{"formula": "orthorhombic BaLaFe3O7", "sg": "Cmm2", "xc": "r2SCAN+U", "formation enthalpy [eV/atom]": -2.4}
{"formula": "monoclinic Ni4Nb2O9", "sg": "C2/c", "xc": "a test of r2SCAN+U's magnetic order (no splitting calculated)", "mean altermagnetic spin-splitting energy calculated with the HSE06 hybrid functional [eV]": 0.000}
{"formula": "Rb2MnBr5", "sg": "P4/mmm", "xc": "r2SCAN+U", "ρ [g/cc]": 3.59, "decomposition energy (negative if stable) [meV per atom]": 35}
{"formula": "rhombohedral SrCaS2", "sg": "R-3m", "xc": "r2SCAN+rVV10", "V/N [Å³ per atom]": 25}
{"formula": "orthorhombic LaGaO3", "xc": "HSE06", "computed electronic band gap [eV]": 5.4, "experimental value": "band gap 4.4 eV (orthorhombic perovskite)"}
{"formula": "SrCaPb", "sg": "F-43m", "xc": "r2SCAN", "formation enthalpy [eV/atom]": -0.7}
{"formula": "rhombohedral NiGe(BO3)2", "sg": "R-3", "xc": "r2SCAN+U, quasi-harmonic to first order", "directionally averaged coefficient of linear thermal expansion α_L at 300 K from r2SCAN+U [×10⁻⁶ K⁻¹]": 6.2, "mean α_L (r²SCAN+U, 300–1000 K) [×10⁻⁶ K⁻¹]": 7.9, "Grüneisen γ (r²SCAN+U, 300 K)": 1.16, "coefficient of linear thermal expansion (CLTE) in the a direction at 300 K calculated with r²SCAN+U [×10⁻⁶ K⁻¹]": 3.8, "lattice thermal expansion coefficient (1/b)(db/dT) at 300 K from r2SCAN with a Hubbard U correction [×10⁻⁶ K⁻¹]": 3.8, "linear thermal expansion coefficient α_c at 300 K calculated with r²SCAN+U [×10⁻⁶ K⁻¹]": 11.1}
{"formula": "EuBe2Si2O7", "sg": "C2", "xc": "r2SCAN", "formation enthalpy [eV/atom]": -3.1}
{"formula": "monoclinic CaMnF5", "sg": "C2/c", "xc": "r2SCAN+U+rVV10", "ρ [g/cc]": 3.15, "decomposition energy (negative if stable) [meV per atom]": 9}
{"formula": "rhombohedral BaPb3", "sg": "R-3m", "xc": "r2SCAN", "V/N [Å³ per atom]": 34}
{"formula": "Cu2HgSiS4", "sg": "Pmn21", "xc": "HSE06", "computed E_g^dir [eV]": 1.64}
{"formula": "tetragonal KAgH2", "sg": "I4/mcm", "xc": "r2SCAN", "formation enthalpy [eV/atom]": -0.1}
{"formula": "cubic Rh8Hg2Cd3Sn3", "sg": "Pm-3m", "xc": "r2SCAN", "formation enthalpy [eV/atom]": -0.3}
{"formula": "trigonal KLaCu2As2", "sg": "P-3m1", "xc": "r2SCAN", "ρ [g/cc]": 5.43, "decomposition energy (negative if stable) [meV per atom]": -10, "cohesive energy [eV/atom]": 3.87, "D(E_F) [per eV per atom]": 0.12}
{"formula": "SrCaReC2", "sg": "Pnma", "xc": "r2SCAN", "V/N [Å³ per atom]": 20}
{"formula": "tetragonal Li2ScAlO4", "sg": "I-4m2", "xc": "HSE06", "computed E_g^dir [eV]": 6.60}
{"formula": "hexagonal ScMgTl", "sg": "P63/mmc", "xc": "r2SCAN", "compression modulus [GPa]": 63}
{"formula": "orthorhombic K2NaInAs2", "sg": "Ibam", "xc": "r2SCAN+rVV10", "V/N [Å³ per atom]": 29, "experimental value": "volume 29.26 Å³/atom (diffraction)"}
{"formula": "cubic LuNi4Sn", "sg": "F-43m", "xc": "r2SCAN", "computed electronic band gap [eV]": 0.0}
{"formula": "orthorhombic MgRuB", "sg": "Fddd", "xc": "r2SCAN", "V/N [Å³ per atom]": 13}
{"formula": "SrGe2Br6", "sg": "R3", "xc": "optB88-vdW", "formation enthalpy [eV/atom]": -1.1}
{"formula": "BaBe2As2", "sg": "I4/mmm", "case": "no spin", "xc": "PBE", "ρ [g/cc]": 5.10, "cohesive energy [eV/atom]": 3.68}
{"formula": "rhombohedral CrMoO3", "sg": "R-3", "xc": "r2SCAN+U", "V/N [Å³ per atom]": 11}
{"formula": "tetragonal KAuCl3", "sg": "I4/mmm", "xc": "HSEsol", "magnetic moment per atom [Bohr magnetons per atom]": 0.0}
{"formula": "monoclinic Mn4Pd9O26", "sg": "C2/m", "xc": "r2SCAN+U", "magnetic moment per atom [Bohr magnetons per atom]": 0.0}
{"formula": "rhombohedral Pr2AlCrO6", "sg": "R-3", "xc": "r2SCAN", "V/N [Å³ per atom]": 11}
{"formula": "rhombohedral Zr6CI12", "sg": "R-3", "xc": "r2SCAN+rVV10", "V/N [Å³ per atom]": 32}
{"formula": "CaIrReO6", "sg": "P21", "xc": "r2SCAN+rVV10", "ρ [g/cc]": 7.97, "decomposition energy (negative if stable) [meV per atom]": 92, "cohesive energy [eV/atom]": 5.74}
{"formula": "orthorhombic Li5GeN3", "sg": "Imm2", "case": "start: r²SCAN", "xc": "G₀W₀@r2SCAN", "min. E_g^dir (G0W0, r2SCAN start) [eV]": 3.60, "minimum direct gap minus fundamental gap from G0W0 on top of r2SCAN [eV]": 0.00}
{"formula": "rhombohedral Si4Sb", "sg": "R-3m", "xc": "r2SCAN+rVV10", "V/N [Å³ per atom]": 23}
{"formula": "rhombohedral Li3Ni2Al3O8", "sg": "R-3m", "xc": "r2SCAN", "computed E_g^dir [eV]": 2.99}
{"formula": "orthorhombic CdSb", "sg": "Pbca", "xc": "r2SCAN+rVV10", "ρ [g/cc]": 6.74, "decomposition energy (negative if stable) [meV per atom]": -40, "cohesive energy [eV/atom]": 2.14, "experimental value": "density 6.92 g/cm³ (300 K)"}